Calculated properties

According to DFT-PBEsol, B3V3N8 (P-6, hexagonal) has an atomic volume of 9.6 Å^3/atom.

According to DFT-PBEsol, Ba3ZrHf2O9 (P4/mmm, tetragonal) has an atomic volume of 14.5 Å^3/atom.

According to DFT-PBE, Ba2SnTiO6 (P4/mmm, tetragonal) (at 8 GPa) has an atomic volume of 13.2 Å^3/atom.

According to DFT-PBEsol, ferroelectric LiTaO3 (R3c, rhombohedral) has an atomic volume of 10.5 Å^3/atom. Experimentally, it has a volume of 10.57 Å³/atom (293 K, diffraction).

At the PET-OMat-S (machine-learned potential) level, BaLi2SnSe4 (P-42_1m, tetragonal) shows an atomic volume of 30.7 Å^3/atom.

At the DFT-PBE level, Ti2Sn (P6_3/mmc, hexagonal) shows an atomic volume of 18.7 Å^3/atom. Measurements on it find a volume of 17.81 Å³/atom (diffraction).

At the DFT-PBE level, ScH2Cl (P6/mmm, hexagonal) shows an atomic volume of 13.6 Å^3/atom.

At the DFT-PBEsol level, InAlO3 (R3c) (+2.25% biaxial strain in the (0001) plane) shows an atomic volume of 10.5 Å^3/atom.

At the DFT-PBE level, TaNb3Bi4 (Pmm2, orthorhombic) shows an atomic volume of 23.3 Å^3/atom.

According to PET-OMat-S (machine-learned potential), Mg2AsBr (R3m) (at 4 GPa) has an atomic volume of 25.9 Å^3/atom.

At the SCAN level, SnGe3Te4 (Cm) (+2.4% biaxial strain in the (001) plane) shows an atomic volume of 28.9 Å^3/atom.

According to PET-OMat-S (machine-learned potential), Cd3Ga2Ge3C2 (P-6m2, hexagonal) (at 3 GPa) has an atomic volume of 18.8 Å^3/atom.

According to PET-OMAD-S (machine-learned potential), CuZr (Cm, monoclinic) (-2% biaxial strain in the (100) plane) has an atomic volume of 16.7 Å^3/atom.

According to RPBE, CaC2-II (C2/c, monoclinic) has an atomic volume of 17.1 Å^3/atom. As measured, CaC2 (P-1) has a volume of 16.32 Å³/atom (diffraction).

At the DFT-PBEsol level, NaLiTa2O6 (Cmmm, orthorhombic) shows an atomic volume of 11.6 Å^3/atom.

At the DFT-PBE level, L10 ZnPd (P4/mmm, tetragonal) shows an atomic volume of 14.4 Å^3/atom. Measurements on it find a volume of 14.06 Å³/atom (diffraction).

At the DFT-PBE level, TiMo3N2 (Imm2, orthorhombic) (+1% biaxial strain in the (001) plane) shows an atomic volume of 12.2 Å^3/atom.

According to SCAN, BaAl2TiO6 (P4/mmm, tetragonal) has an atomic volume of 10.2 Å^3/atom.

At the DFT-PBEsol level, TaCoAl10 (R-3, rhombohedral) (-1.6% biaxial strain in the (0001) plane) shows an atomic volume of 14.8 Å^3/atom.

According to DFT-r2SCAN, Cs4BiNbCl12 (R-3m, rhombohedral) has an atomic volume of 33.3 Å^3/atom.

At the DFT-r2SCAN level, In4Al2As3Sb3 (C2) shows an atomic volume of 29.6 Å^3/atom.

At the CHGNet 0.3.0 (machine-learned potential) level, Ta5SbAs3 (Cm) (+1% biaxial strain in the (001) plane) shows an atomic volume of 19.8 Å^3/atom.

At the PBE+U level, double perovskite Sr2CoReO6 shows an atomic volume of 12.7 Å^3/atom. In experiments on it, the volume is 12.30 Å³/atom (diffraction).

At the DFT-PBE level, antiperovskite Ca3PbO (at 1 GPa) shows an atomic volume of 22.8 Å^3/atom. As measured, Ca3PbO (Pm-3m) at ambient pressure has a volume of 22.77 Å³/atom (diffraction).

According to DFT (LDA), SnO (C2/m, monoclinic) has an atomic volume of 17.3 Å^3/atom. As measured, SnO (P4/nmm) has a volume of 17.48 Å³/atom (diffraction).

At the DFT-PBE level, SnSi3O8 (Pmm2) (+1% uniaxial strain along [001]) shows an atomic volume of 9.2 Å^3/atom.

According to PET-OMAD-S (machine-learned potential), KNaMg2As2 (P4mm, tetragonal) (+1.5% biaxial strain in the (100) plane) has an atomic volume of 25.4 Å^3/atom.

At the PBEsol+D3 level, CdHg2Te3 (Cm, monoclinic) shows an atomic volume of 33.7 Å^3/atom.

At the DFT-r2SCAN level, VNbCN (P-6m2, hexagonal) shows an atomic volume of 11.6 Å^3/atom.

At the PET-OMAD-S+D3(BJ) (machine-learned potential) level, W4S3Se4Te (Cm, monoclinic) (+0.8% uniaxial strain along [010]) shows an atomic volume of 18.7 Å^3/atom.

At the PBE+D4 level, HgZnSTe (P3m1) shows an atomic volume of 27.0 Å^3/atom.

At the PET-OMat-S (machine-learned potential) level, Ru2P (Fm-3m, cubic) shows an atomic volume of 14.2 Å^3/atom. In the lab, Ru2P (Pnma) shows a volume of 13.09 Å³/atom (diffraction).